First-principles data

compound; symmetry; system; theory; remark; result; measured
delafossite CuCoO2; R-3m; -; GGA-PBEsol; -; "theoretical density 6.638 g/cm3; average nearest-neighbor distance ⟨dNN⟩ 1.853 Å; unit-cell parameter a 2.820 Å; unit-cell parameter c 16.84 Å; Co-site bond length averaged over the 4 nearest neighbours 1.893 Å"; a = 2.849, c = 17.154 Å (diffraction)
Sn3Sc2Se6; P-31m; -; GGA-PBEsol; -; calculated bandgap energy 0.20 eV; -
Ti2SiGeO8; I-4m2; -; EV93; -; direction-averaged hole mass mh (harmonic mean) 2.103 m₀; -
C25H23NSe; C2; -; rVV10; -; formation enthalpy -0.08 eV/atom; -
β-WO3; Pbcn; [001] axis strained uniaxially by +1.2%; HSE06 hybrid DFT; -; "unit-cell parameter a 7.409 Å; lattice constant b 7.812 Å; unit-cell parameter c 7.647 Å; theoretical density 6.958 g/cm3; average nearest-neighbor distance ⟨dNN⟩ 1.781 Å; shortest W nearest-neighbour distance 1.746 Å"; unstrained WO3 (orthorhombic, Pbcn): density 7160 kg/m³ (298 K)
NaLiRu2S6; C2; -; r2SCAN meta-GGA; -; "theoretical density 3.791 g/cm3; average nearest-neighbor distance ⟨dNN⟩ 2.297 Å; unit-cell parameter a 5.808 Å; lattice constant b 10.29 Å; unit-cell parameter c 6.334 Å; conventional unit-cell parameter β 100.7 degrees"; -
MgPb3S2SeTe; I4mm; +0.8% uniaxial strain along [110]; CHGNet 0.3.0 (machine-learned potential); -; atomic volume 28.9 A^3/atom; -
TeI; P-1; -; r2SCAN+D3(BJ); -; direction-averaged hole mass mh (harmonic mean) 1.067 m₀; -
TiSe2; R-3m; -; DFT-LDA; -; density of states within about 0.2 eV of the Fermi energy 0.334 states/eV per atom; -
Fe3Ir; P4/mmm; +1.2% (001) biaxial strain; GGA-PBEsol; -; atomic volume 12.4 A^3/atom; -
Ni2CuAl4; R3m; -; MACE-MPA-0 (machine-learned potential); -; lowest zone-center optical phonon frequency (negative if imaginary) 54.48 cm^-1; -
N2O; Pnma; at 8 GPa; GLLB-SC; doubtful; me* 3.02 m₀; -
CuAg2Se; C2/m; -; r2SCAN meta-GGA; -; formation enthalpy -0.03 eV/atom; -
BaPb; P-1; -; GGA-PBEsol; doubtful: it relaxed to a cell whose proportions differ from the given one's by over 8%; atomic volume 36.4 A^3/atom; -
RuSb; Pnma; +2.4% (010) biaxial strain; revTPSS; -; calculated bandgap energy 0.00 eV; unstrained RuSb (Pnma): band gap 0 eV (a metal, no gap)
RuAg2Cu3; P3m1; +2.4% biaxial (0001) strain at constant perpendicular cell length; GGA-PBEsol; doubtful; "maximum spin magnetic moment on a single atom 0.585 Bohr magnetons; strain energy per atom 17.92 meV per atom"; -